Relaxed structures from a DFT study of interstitial Ni in MgAl2O4 (Fd-3m)

They can include metastable forms and reference structures, such as a clean host or a free molecule. Learned potentials proposed many of the starting structures, and made any amorphous part.

A periodic cell (Al24Mg12NiO48, charge -2), relaxed in DD-RSH-CAM with forces of up to 0.23 eV/Å left:
85
Lattice="-8.0847 -4.0424 4.0424 -4.0424 4.0424 8.0847 -4.0424 8.0847 -4.0424" pbc="T T T"
Al -4.007 6.09 -2.085
O -5.915 6.179 -1.983
O -4.124 6.192 -0.186
O -5.884 7.963 -0.207
Al -2.046 1.923 -0.139
O -9.953 3.973 -0.122
Al -6.045 6.092 -0.068
O -3.921 1.893 0.031
Al -8.05 4.082 -0.038
O -6.146 4.185 0.039
O -7.939 5.957 0.11
Mg -11.083 5.201 0.918
Mg -6.922 9.166 0.92
Mg -7.09 1.043 1.006
O -2.026 1.814 1.669
O -6.105 5.938 1.842
Al -1.968 -0.023 1.891
O -3.892 0.145 1.856
O -10.184 1.933 1.884
O -7.903 4.148 1.893
Al -5.97 4.097 1.92
Al -3.902 2.042 1.96
O -5.888 2.198 2.038
O -4.125 4.001 2.009
Al -8.032 6.062 2.032
O -8.192 -0.096 2.147
O -12.177 3.939 2.055
Al -10.562 7.844 2.242
O -7.901 7.864 2.226
O -9.963 6.044 2.286
Mg -9.08 3.049 3.012
Mg -5.066 7.086 3.002
Mg -5.048 -0.827 3.184
O -3.312 2.419 3.618
O -8.341 -2.031 3.814
O -5.867 3.971 3.845
O -10.036 -0.124 3.855
Al -6.158 2.16 3.857
Al -12.111 4.054 3.981
Al -3.903 4.072 4.003
O -8.129 6.103 3.971
O -9.971 7.804 4.032
Al -8.032 8.053 4.022
Al -8.194 -0.124 4.081
O -12.031 5.941 4.143
Al -10.03 5.972 4.11
O -7.928 9.98 4.127
O -7.969 1.864 4.183
O -10.211 4.109 4.182
O -6.099 8.23 4.171
O -6.518 -0.568 4.447
Mg -11.094 9.155 4.905
Mg -11.079 1.054 4.984
Mg -7.035 4.979 5.051
Ni -5.03 0.858 5.169
O -12.034 4.166 5.925
O -3.897 4.174 5.903
O -7.94 8.212 5.913
O -8.315 0.017 6.03
O -10.211 5.911 5.966
Al -12.111 6.097 6.038
Al -10.14 4.025 6.079
O -5.97 6.19 6.078
Al -8.199 1.959 6.17
O -10.05 2.168 6.193
O -8.223 3.891 6.158
O -13.966 6.24 6.177
O -12.182 8.016 6.158
O -6.51 1.609 6.581
Mg -5.041 2.857 6.885
Mg -9.075 7.09 7.019
Mg -9.433 -1.136 7.175
O -10.038 3.994 7.958
O -12.212 6.22 7.958
O -8.338 2.222 8.079
Al -8.092 4.037 8.066
O -6.203 4.061 8.054
Al -14.125 6.095 8.056
O -12.009 1.952 8.192
Al -10.132 2.121 8.179
O -10.108 0.315 8.281
Al -10.059 0.096 10.119
Al -12.131 2.018 10.087
O -10.244 2.017 10.076
Al -14.127 4.056 10.071

A periodic cell (Al24Mg12NiO48, charge +4), relaxed in HSE06 with forces of up to 0.13 eV/Å left:
85
Lattice="-8.0847 -4.0424 4.0424 -4.0424 4.0424 8.0847 -4.0424 8.0847 -4.0424" pbc="T T T"
Al -4.049 6.084 -1.968
Al -6.013 8.068 -2.023
O -5.987 6.208 -1.825
Al -1.94 2.011 -0.053
O -10.017 3.896 -0.081
O -4.261 6.27 -0.071
O -5.956 8.27 -0.06
Al -8.1 4.01 0.047
Al -6.073 5.938 0.035
O -6.182 4.107 0.147
O -3.837 1.923 0.158
O -7.935 6.118 0.178
Mg -7.822 8.357 0.516
Mg -7.062 1.052 1.045
Mg -11.104 5.073 1.101
O -7.956 4.158 1.927
O -6.142 5.928 1.937
O -3.886 0.134 1.993
Al -4.028 2.035 2.006
Al -10.068 0.022 2.087
O -10.2 1.918 2.054
O -4.04 3.935 2.15
Al -6.033 4.04 2.059
Al -8.055 6.043 2.136
O -8.136 -0.097 2.19
O -2.074 1.941 2.16
O -5.876 2.137 2.194
O -12.237 3.937 2.184
O -9.962 6.165 2.223
Al -10.064 8.081 2.157
O -8.175 7.943 2.282
Mg -5.092 -1.122 2.901
Mg -5.065 7.122 3.05
Mg -9.06 3.076 3.103
O -8.117 -1.896 3.947
Al -7.955 0.005 4.049
O -3.879 2.135 3.96
O -5.875 3.909 3.962
O -8.132 6.158 4.026
O -9.96 7.972 4.03
O -9.926 -0.133 4.14
Al -6.082 2.052 4.088
Al -12.1 4.076 4.084
Al -4.031 4.09 4.075
Ni -14.073 6.086 4.107
Al -9.991 6.096 4.093
Al -8.034 8.097 4.132
O -5.929 0.148 4.18
O -7.91 1.916 4.165
O -10.227 4.205 4.187
O -12.242 5.974 4.208
O -6.137 8.227 4.24
O -7.936 10.005 4.242
Mg -11.228 1.136 4.964
Mg -6.999 5.041 5.105
Mg -11.125 9.08 5.092
O -7.823 0.15 5.929
O -14.018 6.185 5.939
O -6.093 1.947 5.976
O -11.969 4.15 5.99
O -3.903 4.177 5.95
O -10.236 5.992 5.955
Al -7.978 2.064 6.09
Al -10.088 4.102 6.082
Al -12.108 6.072 6.124
Al -14.138 8.076 6.119
O -7.931 8.222 6.068
O -9.932 1.975 6.212
O -8.187 3.941 6.19
O -5.901 6.213 6.201
Mg -9.6 -0.228 6.317
O -12.24 8.004 6.261
Mg -4.953 3.028 7.109
Mg -9.066 7.05 7.097
O -8.168 2.169 8.008
O -9.957 3.99 7.982
O -12.294 6.154 7.998
Al -10.077 2.155 8.084
Al -8.026 4.062 8.106
O -10.163 -0.132 8.195
O -11.947 1.912 8.169
O -6.105 4.197 8.245
Al -14.15 6.058 8.274
O -10.196 1.848 9.908
Al -12.094 2.027 10.107

A periodic cell (Al24Mg12NiO48, charge +3, net moment 3 μB), relaxed in HSE06 with forces of up to 0.15 eV/Å left:
85
Lattice="-8.0847 -4.0424 4.0424 -4.0424 4.0424 8.0847 -4.0424 8.0847 -4.0424" pbc="T T T"
Al -2.049 4.048 -2.018
Al -4.057 6.075 -1.998
O -5.976 6.197 -1.869
O -10.006 3.969 -0.084
O -4.198 6.227 -0.073
O -6.123 8.038 -0.068
Al -2.031 2.011 -0.018
Al -8.11 4.01 0.022
Al -6.061 6.028 0.022
O -3.936 1.88 0.119
O -6.217 4.166 0.111
O -7.995 6.11 0.142
Ni -7.973 8.201 0.333
Mg -6.228 9.983 0.342
Mg -7.075 1.003 1.006
Mg -11.139 5.059 1.041
O -10.243 1.916 1.938
O -7.998 4.168 1.904
O -6.198 5.941 1.916
Al -2.021 -0.02 1.973
O -3.943 0.098 2.007
O -2.138 1.905 1.992
Al -4.074 2.033 1.973
Al -6.074 4.04 2.019
O -8.189 -0.127 2.123
O -5.949 2.129 2.129
O -4.163 3.908 2.132
Al -8.096 6.013 2.093
O -8.168 7.961 2.111
O -12.28 3.959 2.189
O -10.017 6.208 2.155
Mg -5.159 -1.202 2.818
Mg -9.105 3.033 3.026
Mg -5.095 7.116 3.002
O -8.192 -1.896 3.927
O -10.025 -0.122 3.946
O -4.113 2.065 3.943
O -5.952 3.919 3.926
O -9.997 8.001 3.921
Al -8.162 0.008 3.974
Al -6.076 2.055 4.023
Al -4.08 4.084 4.026
O -8.202 6.211 3.95
O -5.896 0.112 4.126
O -7.94 1.882 4.087
Al -12.065 4.045 4.061
O -10.216 4.199 4.14
Al -10.102 6.094 4.056
Al -8.084 8.113 4.118
O -12.171 5.98 4.152
O -6.2 8.202 4.176
O -7.998 10.006 4.188
Mg -11.159 1.017 5.048
Mg -7.071 5.064 5.043
Mg -11.11 9.107 5.069
O -7.886 0.154 5.812
O -6.163 1.914 5.92
O -3.959 4.146 5.92
O -12.015 4.176 5.942
O -10.246 5.984 5.936
Al -8.064 2.059 6.014
O -8.002 8.209 5.997
Al -6.079 0.026 6.097
O -9.977 2.114 6.132
O -8.2 3.935 6.147
Al -10.11 4.054 6.059
Al -12.117 6.088 6.132
Al -14.177 8.081 6.112
O -14.026 6.208 6.228
O -5.967 6.178 6.174
O -12.251 8.026 6.213
Mg -8.968 -0.876 6.86
Mg -5.04 3.014 7.055
Mg -9.116 7.068 7.094
Al -10.128 2.004 8.011
O -8.207 2.107 7.95
O -9.989 3.92 7.964
Al -8.095 4.024 8.045
O -12.248 6.178 8.007
O -12.028 1.9 8.126
Al -14.175 6.063 8.103
O -10.225 -0.052 8.153
O -6.191 4.143 8.203
O -10.294 1.826 9.872
Al -12.176 2.003 10.062

A periodic cell (Al24Mg12NiO48, charge +3, net moment 1 μB), relaxed in HSE06 with forces of up to 0.13 eV/Å left:
85
Lattice="-8.0847 -4.0424 4.0424 -4.0424 4.0424 8.0847 -4.0424 8.0847 -4.0424" pbc="T T T"
Al -4.058 6.073 -2.001
O -5.971 6.201 -1.87
O -10.006 3.98 -0.081
O -4.198 6.238 -0.071
Al -2.043 2.001 -0.017
Al -8.107 4.015 0.021
Al -6.061 6.04 0.025
O -6.153 8.031 -0.048
O -3.946 1.868 0.123
O -6.212 4.173 0.107
O -7.993 6.117 0.126
Ni -7.997 8.187 0.196
Mg -6.244 9.957 0.376
Mg -7.08 1.001 1.012
Mg -11.141 5.061 1.049
O -10.241 1.922 1.945
O -7.995 4.183 1.899
O -6.193 5.942 1.912
Al -2.019 -0.019 1.987
O -2.139 1.903 1.983
Al -4.074 2.042 1.973
Al -6.079 4.046 2.014
O -8.193 -0.128 2.14
O -3.944 0.091 2.051
O -5.952 2.128 2.13
O -4.165 3.91 2.132
Al -8.093 6.049 2.081
O -8.188 7.965 2.084
Al -10.076 8.106 2.055
O -12.284 3.965 2.202
O -10.022 6.19 2.17
Mg -5.176 -1.229 2.815
Mg -9.091 3.041 3.021
Mg -5.101 7.123 2.996
O -8.201 -1.894 3.932
O -10.054 -0.125 3.943
O -4.112 2.046 3.927
O -5.951 3.918 3.924
O -8.191 6.217 3.947
O -9.995 8 3.926
Al -8.223 0.008 3.989
Al -6.07 2.058 4.028
Al -4.078 4.092 4.022
O -7.934 1.866 4.08
Al -12.043 4.048 4.071
O -10.203 4.195 4.148
Al -10.086 6.097 4.058
Al -8.072 8.124 4.071
O -5.809 0.114 4.161
O -12.18 5.967 4.166
O -6.189 8.212 4.177
O -7.991 10.019 4.187
Mg -7.073 5.064 5.038
Mg -11.169 1.027 5.053
Mg -11.101 9.104 5.071
O -7.873 0.139 5.806
O -6.17 1.925 5.92
O -3.967 4.144 5.916
O -10.239 5.984 5.939
Al -8.055 2.047 6.019
O -12.004 4.175 5.951
O -8.003 8.213 5.98
O -9.97 2.107 6.134
O -8.198 3.93 6.144
Al -10.103 4.056 6.062
Al -12.111 6.092 6.135
Al -14.18 8.078 6.113
Al -6.107 8.091 6.055
O -14.02 6.212 6.241
O -5.975 6.176 6.177
O -12.252 8.031 6.213
Mg -8.96 -0.889 6.873
Mg -5.045 3.014 7.056
Mg -9.111 7.075 7.089
Al -10.132 2.002 8.008
O -8.209 2.104 7.959
O -9.987 3.916 7.971
Al -8.096 4.018 8.032
O -12.242 6.185 8.014
O -12.035 1.903 8.123
Al -14.17 6.072 8.11
O -10.232 -0.059 8.154
O -6.201 4.138 8.213
O -10.308 1.819 9.865
Al -12.186 2.002 10.062

A periodic cell (Al24Mg12NiO48), relaxed in HSE06 with forces of up to 0.14 eV/Å left:
85
Lattice="-8.0847 -4.0424 4.0424 -4.0424 4.0424 8.0847 -4.0424 8.0847 -4.0424" pbc="T T T"
Al -4.031 6.067 -2.038
O -5.934 6.17 -1.933
O -9.968 3.951 -0.095
O -4.126 6.173 -0.13
O -5.906 7.956 -0.14
Al -2.032 1.982 -0.038
Al -8.057 4.047 0.014
Al -6.04 6.071 -0.02
O -3.938 1.896 0.095
O -6.142 4.175 0.093
O -7.94 5.939 0.122
Mg -7.055 1.015 1.039
Mg -11.101 5.095 0.993
Mg -6.86 9.041 1.122
O -3.898 0.066 1.849
O -2.093 1.875 1.83
O -10.209 1.906 1.902
O -7.945 4.166 1.933
O -6.143 5.975 1.902
Al -1.994 -0.013 1.973
Al -4.004 2.017 2.009
Al -6.016 4.098 1.974
Al -8.07 6.064 2.038
Al -10.16 8.041 2.049
O -8.186 -0.129 2.135
O -5.979 2.234 2.111
O -12.206 3.931 2.108
O -4.131 3.948 2.119
O -9.98 6.13 2.196
O -8.143 7.947 2.176
Mg -5.005 -1.152 2.94
Mg -9.147 3.07 2.996
Mg -5.028 7.068 3.052
O -8.251 -1.982 3.898
O -10.01 -0.137 3.913
O -3.715 2.21 3.871
O -5.921 4.002 3.941
O -9.993 7.976 3.932
Al -6.358 2.283 4.009
Al -12.107 4.042 4.028
Al -3.957 4.041 4.032
O -8.186 6.174 3.959
Al -8.068 8.082 4.05
Al -8.121 -0.091 4.051
Ni -4.863 0.83 4.117
O -8.081 1.879 4.132
Al -10.096 6.059 4.06
O -7.956 9.992 4.138
O -6.287 -0.296 4.229
O -10.219 4.151 4.173
O -12.017 5.954 4.17
O -6.148 8.205 4.154
Mg -11.098 1.008 5.029
Mg -11.109 9.098 5.036
Mg -7.095 5.071 5.08
O -3.917 4.119 5.934
O -7.962 8.198 5.944
O -8.039 0.083 5.969
O -6.301 1.921 5.969
O -12.023 4.162 5.96
O -10.206 5.956 5.961
Al -8.152 1.98 6.104
Al -10.118 4.04 6.074
Al -12.092 6.08 6.085
O -5.959 6.174 6.147
Al -14.129 8.088 6.068
O -10.026 2.134 6.183
O -8.221 3.917 6.157
O -13.975 6.207 6.223
O -12.21 7.996 6.191
Mg -5.054 2.988 7.03
Mg -9.154 -1.065 7.092
Mg -9.08 7.082 7.07
O -8.221 2.129 7.988
O -10.003 3.934 7.979
O -12.203 6.19 7.999
Al -10.112 2.028 8.094
Al -8.08 4.026 8.061
O -6.178 4.117 8.135
Al -14.122 6.079 8.103
O -10.155 0.155 8.202
O -12.008 1.9 8.196
O -10.245 1.885 9.983
Al -12.139 1.993 10.097
Al -14.135 4.038 10.099

A periodic cell (Al24Mg12NiO48, charge -1, net moment 1 μB), relaxed in HSE06:
85
Lattice="-8.0847 -4.0424 4.0424 -4.0424 4.0424 8.0847 -4.0424 8.0847 -4.0424" pbc="T T T"
Al -4.006 6.082 -2.06
O -5.906 6.187 -1.972
O -4.101 6.182 -0.154
O -5.868 7.959 -0.187
Al -2.061 1.963 -0.077
O -9.967 3.975 -0.098
Al -6.039 6.099 -0.068
Al -8.058 4.086 -0.015
O -6.135 4.229 0.031
O -3.93 1.885 0.068
O -7.946 5.975 0.101
Mg -7.093 0.998 0.984
Mg -11.072 5.203 0.956
Mg -6.777 9.042 1.071
O -3.887 0.083 1.849
O -2.076 1.854 1.781
Al -1.967 -0.009 1.925
O -10.188 1.918 1.888
O -5.971 2.29 1.889
Al -5.971 4.144 1.904
O -7.925 4.182 1.904
O -6.121 5.997 1.859
Al -3.981 1.976 2.044
Al -8.062 6.082 2.025
O -8.189 -0.121 2.143
O -12.165 3.95 2.077
O -4.1 3.953 2.099
Al -10.373 7.948 2.186
O -8.076 7.952 2.15
O -9.957 6.073 2.292
Mg -5.071 -0.936 3.047
Mg -9.14 3.088 2.984
Mg -5.029 7.064 3.043
Al -6.356 2.197 3.668
O -3.538 2.236 3.847
O -5.928 3.964 3.848
O -8.322 -2.02 3.859
O -10.026 -0.14 3.886
Al -12.084 4.046 4.002
Al -3.953 4.02 4.029
O -8.129 6.17 3.962
O -9.979 7.9 4.012
Al -8.047 8.081 4.032
Al -8.15 -0.123 4.086
O -8.072 1.876 4.139
Al -10.052 6.023 4.117
O -6.123 8.22 4.143
O -7.937 9.99 4.126
O -10.201 4.135 4.195
O -12.017 5.95 4.174
O -6.412 -0.55 4.43
Ni -4.959 0.9 4.62
Mg -11.075 1.017 5.019
Mg -7.058 5.008 5.049
Mg -11.112 9.13 5.01
O -3.93 4.127 5.926
O -7.948 8.209 5.93
O -8.195 0.051 6.026
O -12.032 4.167 5.955
O -10.196 5.936 5.987
Al -8.147 1.968 6.123
Al -10.119 4.022 6.084
Al -12.091 6.096 6.077
O -5.975 6.179 6.102
O -10.036 2.144 6.192
O -8.208 3.899 6.155
O -13.97 6.232 6.215
O -12.197 8.01 6.177
O -6.352 1.734 6.278
Mg -5.055 2.95 7.003
Mg -9.064 7.088 7.065
Mg -9.291 -1.116 7.162
O -8.265 2.156 8.025
O -10.016 3.943 7.969
O -12.208 6.215 7.981
Al -10.116 2.052 8.127
Al -8.081 4.025 8.065
O -6.184 4.096 8.103
Al -14.118 6.1 8.088
O -10.143 0.214 8.246
O -12.017 1.906 8.2
O -10.244 1.943 10.033
Al -10.08 0.051 10.123
Al -12.146 1.995 10.096
Al -14.134 4.041 10.084

A periodic cell (Al24Mg12NiO48, charge +4), relaxed in DD-RSH-CAM with forces of up to 0.14 eV/Å left:
85
Lattice="-8.0847 -4.0424 4.0424 -4.0424 4.0424 8.0847 -4.0424 8.0847 -4.0424" pbc="T T T"
Al -4.055 6.086 -1.967
Al -6.011 8.078 -2.013
O -5.983 6.217 -1.812
Al -1.941 2.015 -0.073
O -10.01 3.888 -0.088
O -4.264 6.27 -0.065
O -5.962 8.29 -0.053
Al -8.098 4.002 0.048
Al -6.074 5.928 0.041
O -3.826 1.921 0.166
O -6.185 4.107 0.153
O -7.927 6.126 0.181
Mg -7.823 8.362 0.526
Mg -7.06 1.054 1.046
Mg -11.112 5.071 1.097
O -7.955 4.16 1.924
O -6.141 5.92 1.94
O -3.876 0.141 1.987
O -10.209 1.911 2.047
Al -4.019 2.036 2.016
Al -10.073 0.021 2.07
Al -6.033 4.038 2.061
Al -8.056 6.041 2.13
O -8.147 -0.098 2.187
O -2.073 1.945 2.193
O -5.868 2.142 2.202
O -12.241 3.933 2.197
O -4.043 3.927 2.162
O -9.964 6.164 2.226
Al -10.073 8.076 2.151
O -8.195 7.93 2.281
Mg -5.084 -1.114 2.899
Mg -9.071 3.075 3.098
Mg -5.057 7.117 3.052
O -8.121 -1.891 3.935
Al -7.971 0.008 4.043
O -3.854 2.13 3.965
O -5.864 3.897 3.961
O -8.136 6.162 4.015
O -9.963 7.965 4.021
O -9.924 -0.141 4.145
Al -6.095 2.049 4.086
Al -12.106 4.076 4.091
Al -4.021 4.08 4.079
Ni -14.074 6.084 4.112
Al -9.985 6.095 4.09
Al -8.04 8.1 4.123
O -5.93 0.157 4.179
O -7.912 1.916 4.162
O -10.234 4.211 4.195
O -12.262 5.961 4.216
O -6.145 8.233 4.236
O -7.938 10.003 4.244
Mg -11.231 1.13 4.979
Mg -7.003 5.039 5.094
Mg -11.122 9.084 5.096
O -7.823 0.16 5.911
O -3.889 4.181 5.948
O -10.244 5.993 5.948
O -14.008 6.198 5.924
O -6.106 1.945 5.97
O -11.96 4.152 5.992
Al -7.981 2.066 6.091
Al -10.086 4.112 6.083
Al -12.113 6.072 6.118
Al -14.129 8.077 6.114
O -7.931 8.225 6.056
O -9.923 1.963 6.223
O -8.19 3.939 6.192
O -5.9 6.216 6.194
Mg -9.592 -0.235 6.318
O -12.239 8.002 6.269
Mg -4.958 3.031 7.103
Mg -9.063 7.053 7.098
O -8.166 2.177 8.007
O -9.952 3.99 7.977
O -12.301 6.155 7.989
Al -10.069 2.165 8.083
Al -8.024 4.064 8.107
O -10.158 -0.154 8.19
O -11.932 1.902 8.178
O -6.106 4.213 8.255
Al -14.156 6.06 8.277
O -10.189 1.847 9.904
Al -12.09 2.024 10.104

A periodic cell (Al24Mg12NiO48, charge +4), relaxed in DD-RSH-CAM:
85
Lattice="-8.0847 -4.0424 4.0424 -4.0424 4.0424 8.0847 -4.0424 8.0847 -4.0424" pbc="T T T"
Al -6.023 8.081 -2.051
Al -4.06 6.09 -1.96
O -5.974 6.215 -1.834
O -10.002 3.889 -0.083
O -4.252 6.265 -0.073
O -5.967 8.231 -0.095
Al -1.956 2.006 0.005
Al -6.074 5.97 0.031
O -3.875 1.9 0.128
Al -8.087 4.027 0.051
O -6.19 4.141 0.14
O -7.934 6.132 0.174
Mg -7.843 8.364 0.502
Mg -7.055 1.028 1.052
Mg -11.101 5.084 1.108
O -7.959 4.18 1.921
O -6.14 5.94 1.928
O -3.898 0.128 1.969
O -2.115 1.946 2.004
Al -4.06 2.032 1.974
Al -10.068 0.01 2.115
O -10.2 1.926 2.094
O -4.062 3.934 2.142
Al -6.04 4.048 2.054
Al -8.034 6.056 2.123
O -8.146 -0.106 2.196
O -5.905 2.157 2.163
O -12.239 3.944 2.195
Al -10.071 8.079 2.156
O -9.946 6.167 2.25
O -8.177 7.945 2.275
Mg -5.095 -1.108 2.897
Mg -9.032 3.08 3.126
Mg -5.059 7.115 3.067
O -8.115 -1.895 3.947
O -4.017 2.123 3.917
O -5.891 3.92 3.949
Al -7.958 0.005 4.049
O -8.084 6.171 4.02
O -9.937 7.957 4.035
O -9.922 -0.122 4.129
Al -6.035 2.046 4.078
Al -12.109 4.048 4.091
Al -4.054 4.074 4.073
Al -9.891 6.091 4.109
Al -8.007 8.118 4.122
O -5.938 0.132 4.188
O -7.88 1.906 4.168
O -10.232 4.225 4.195
O -12.242 5.959 4.261
O -6.118 8.257 4.261
O -7.902 10.017 4.251
Mg -11.231 1.125 4.969
Mg -6.984 5.037 5.129
Mg -11.117 9.083 5.085
O -7.83 0.143 5.927
O -6.098 1.929 5.984
O -11.961 4.157 5.998
O -3.889 4.165 5.955
O -10.215 5.988 5.955
O -13.974 6.199 5.968
Al -7.972 2.051 6.084
Al -10.08 4.087 6.088
Al -14.131 8.119 6.116
O -7.923 8.236 6.053
O -9.932 1.954 6.212
O -8.199 3.92 6.178
Al -12.051 6.072 6.176
O -5.902 6.213 6.237
Mg -9.612 -0.24 6.301
O -12.237 7.996 6.264
Mg -4.959 3.022 7.11
Mg -9.06 7.077 7.103
O -8.178 2.158 7.998
O -9.969 3.959 7.968
O -12.281 6.166 8.015
Ni -10.092 -2.005 8.084
Al -10.083 2.127 8.08
Al -8.038 4.05 8.093
O -10.194 -0.109 8.192
O -11.954 1.897 8.19
O -6.13 4.175 8.225
Al -14.123 6.082 8.375
O -10.202 1.856 9.916
Al -12.106 2.019 10.124

A periodic cell (Al24Mg12NiO48, charge +3, net moment 1 μB), relaxed in DD-RSH-CAM with forces of up to 0.13 eV/Å left:
85
Lattice="-8.0847 -4.0424 4.0424 -4.0424 4.0424 8.0847 -4.0424 8.0847 -4.0424" pbc="T T T"
Al -4.056 6.073 -1.999
Al -6.058 8.066 -2.02
O -5.966 6.202 -1.862
O -10 3.979 -0.091
O -4.194 6.234 -0.077
Al -2.041 2.003 -0.002
Al -8.098 4.026 0.017
Al -6.057 6.029 0.027
O -6.108 8.036 -0.038
O -6.202 4.166 0.117
O -7.991 6.053 0.122
O -3.952 1.835 0.156
Ni -7.992 8.194 0.185
Mg -6.248 9.966 0.395
Mg -7.074 1.005 1.016
Mg -11.143 5.05 1.046
O -10.245 1.912 1.932
O -7.989 4.175 1.901
O -6.2 5.939 1.906
O -2.141 1.903 1.983
Al -4.071 2.055 2.009
Al -6.077 4.046 2.016
O -8.204 7.955 2.011
Al -10.091 8.101 2.034
O -8.201 -0.139 2.138
O -5.941 2.131 2.144
O -4.169 3.916 2.128
Al -8.097 6.032 2.054
O -12.286 3.955 2.195
O -10.025 6.191 2.16
O -3.925 0.115 2.268
Mg -5.203 -1.261 2.87
Mg -9.098 3.036 3.015
Mg -5.099 7.118 2.992
O -8.208 -1.898 3.93
O -10.048 -0.132 3.942
O -4.11 2.118 3.944
O -5.95 3.924 3.916
O -8.193 6.235 3.914
O -9.982 8.004 3.902
Al -8.214 0.002 3.986
Al -6.067 2.066 4.031
Al -4.075 4.08 4.027
Al -10.088 6.096 4.041
O -7.937 1.86 4.083
Al -12.068 4.049 4.067
O -10.222 4.2 4.139
Al -8.074 8.123 4.093
O -5.845 0.114 4.16
O -12.178 5.97 4.167
O -6.2 8.211 4.175
O -7.987 10.005 4.184
Mg -7.068 5.08 5.009
Mg -11.165 1.026 5.053
Mg -11.098 9.113 5.063
O -7.887 0.139 5.811
O -6.183 1.921 5.916
O -11.998 4.182 5.947
O -3.961 4.153 5.927
O -10.233 5.983 5.922
Al -8.063 2.038 6
Al -10.118 4.056 6.04
O -7.997 8.21 5.981
O -9.97 2.116 6.139
O -8.205 3.931 6.105
Al -12.103 6.101 6.131
Al -14.17 8.085 6.108
Al -6.103 8.088 6.058
O -14.001 6.23 6.241
O -5.979 6.17 6.187
O -12.242 8.028 6.208
Mg -8.968 -0.89 6.881
Mg -5.049 3.012 7.058
Mg -9.11 7.069 7.096
O -8.207 2.132 7.947
Al -8.094 4.024 7.934
Al -10.131 2.009 8.012
O -9.969 3.924 7.956
O -12.236 6.19 8.004
O -12.029 1.896 8.13
Al -14.162 6.074 8.103
O -10.223 -0.05 8.164
O -6.24 4.129 8.244
O -10.301 1.827 9.864
Al -12.188 1.994 10.062

A periodic cell (Al24Mg12NiO48, charge +3, net moment 3 μB), relaxed in DD-RSH-CAM with forces of up to 0.17 eV/Å left:
85
Lattice="-8.0847 -4.0424 4.0424 -4.0424 4.0424 8.0847 -4.0424 8.0847 -4.0424" pbc="T T T"
Al -4.056 6.071 -2.006
Al -6.055 8.066 -2.045
O -5.971 6.204 -1.862
O -9.989 3.98 -0.087
O -4.194 6.22 -0.075
O -6.077 8.045 -0.052
Al -2.033 2.005 -0.014
Al -8.103 4.002 0.02
Al -6.046 6.038 0.027
O -3.946 1.855 0.136
O -6.217 4.178 0.118
O -7.987 6.17 0.136
Ni -7.982 8.209 0.258
Mg -6.201 9.98 0.384
Mg -7.077 1.003 1.012
Mg -11.142 5.051 1.041
O -10.244 1.913 1.926
O -7.995 4.189 1.891
O -6.198 5.941 1.914
O -2.137 1.901 1.97
Al -4.066 2.03 1.985
Al -6.074 4.044 2.022
Al -10.11 8.1 2.048
O -8.195 -0.14 2.129
O -5.94 2.124 2.146
O -4.164 3.896 2.143
Al -8.101 6.04 2.08
O -8.203 7.978 2.087
O -3.925 0.113 2.157
O -12.279 3.948 2.185
O -10.03 6.199 2.161
Mg -5.207 -1.21 2.822
Mg -9.114 3.043 3.017
Mg -5.092 7.117 3.001
O -8.202 -1.9 3.923
O -10.029 -0.131 3.937
O -5.937 3.904 3.925
O -8.202 6.212 3.927
O -10.002 7.995 3.912
Al -8.178 0.001 3.978
Al -6.093 2.049 4.03
O -4.088 2.037 3.96
Al -4.068 4.084 4.032
Al -10.095 6.095 4.05
O -5.896 0.109 4.141
O -7.947 1.875 4.085
Al -12.089 4.045 4.062
O -10.234 4.202 4.145
Al -8.077 8.121 4.067
O -12.189 5.975 4.166
O -6.195 8.209 4.176
O -7.986 10.009 4.182
Mg -7.07 5.066 5.025
Mg -11.156 1.014 5.051
Mg -11.105 9.111 5.068
O -7.893 0.15 5.813
O -6.185 1.917 5.917
O -3.956 4.147 5.921
O -12.004 4.18 5.948
O -10.246 5.984 5.928
Al -8.07 2.044 6.008
Al -10.122 4.055 6.046
O -7.995 8.212 5.973
O -9.975 2.114 6.143
O -8.21 3.928 6.128
Al -12.104 6.092 6.137
Al -14.169 8.083 6.115
Al -6.101 8.086 6.056
O -14 6.229 6.248
O -5.97 6.168 6.179
O -12.242 8.031 6.225
Mg -8.974 -0.885 6.863
Mg -5.047 3.011 7.053
Mg -9.11 7.077 7.082
O -8.213 2.124 7.95
Al -10.13 2.015 8.011
O -9.978 3.922 7.961
Al -8.092 4.025 7.98
O -12.238 6.184 8.006
O -12.024 1.893 8.13
Al -14.167 6.064 8.107
O -10.23 -0.066 8.163
O -6.223 4.135 8.221
O -10.3 1.817 9.861
Al -12.185 1.995 10.062
